At the PBE level, tetragonal Cu2 S4 Zn1 Zr1 (No. 121) (remark: doubtful) shows an electron band mass of 0.73 m_0.
In the lab, bulk TlBr (CsCl structure, Pm-3m) shows a smallest direct gap of 3.02 eV (4.2 K, X6+ to X6-). At the optB88-vdW level, the (001) surface of rock-salt TlBr (Fm-3m) (10.2 Å film) shows a calculated lowest direct band-gap energy E_dir of 2.553 eV.
At the PET-OMat-S (machine-learned potential) level, the (110) surface plane of cubic carbon (No. 227) (d_slab = 3.8 Å, hydrogen termination) shows a surface formation energy with respect to the bulk and H2 molecules of -0.986 J/m2.
At the RPBE+D3 level, the (010) surface plane of orthorhombic In3 P2 Sb1 (No. 44) (thickness t = 19.4 Å) shows an ionisation energy of 4.49 eV.
At the PBE level, the (11-20) surface plane of trigonal As2 Ca1 Zn2 (No. 164) (thickness t = 8.4 Å) shows an ionisation energy of 4.18 eV.
At the optB88-vdW level, Pb substituting for Al (next to 4 Al, 5 Ta and 3 Ti) in TiTaAl2 (C2/m) (1 in 18) (remark: doubtful: it includes the strain energy of another functional's geometry) shows a ΔE_sub of 2.35 eV.
At the PW91 level, the (010) surface plane of monoclinic Pd1 Si2 Ti1 (No. 11) (thickness t = 5.3 Å) (remark: doubtful: it includes the strain energy of another functional's geometry) shows a surface formation energy of 1.43 J/m2.
Measurements on undoped La2 O6 Ti1 Zn1 (P21/c) find a band gap of 3.9 eV (powder, diffuse reflectance). At the HSE06 level, a neutral Zn-on-La antisite (ZnLa) in rhombohedral La2 O6 Ti1 Zn1 (No. 148) (calculated in a cell of 30 atoms) shows a calculated largest eigenvalue gap in the neighborhood of the Fermi level of 4.194 eV, a calculated occupied-unoccupied gap of 0.086 eV and a largest single-site spin moment (m_max) of 0.089 Bohr magnetons.
At the r²SCAN level, the (010) surface plane of orthorhombic ordered Hf0.8Zr0.2N (No. 71) (thickness t = 4.5 Å) (remark: doubtful: it includes the strain energy of another functional's geometry) shows a surface formation energy of 1.69 J/m2.
At the PBEsol level, a P atom occupying a C lattice site (PC) (next to 4 Si) in trigonal ordered Ge0.5SiSn0.5C (No. 156) (on 1 of 8 sublattice sites) shows a density of states within about 0.4 eV of the Fermi energy of 0.142 states/eV per atom.
According to r2SCAN+D3(BJ), a 2D sheet of rhombohedral Pd1 Pt1 S1 Te1 (No. 160) (2-layer) has a density of states within about 0.2 eV of the Fermi energy of 0.511 states/eV per atom.
According to PBE+D4, a N atom occupying an O lattice site (NO) (next to 3 In and 1 Zn) in rhombohedral IGZO (No. 160) (on 1 of 16 sublattice sites) (remark: doubtful: it includes the strain energy of another functional's geometry) has a ΔE_sub of 4.83 eV.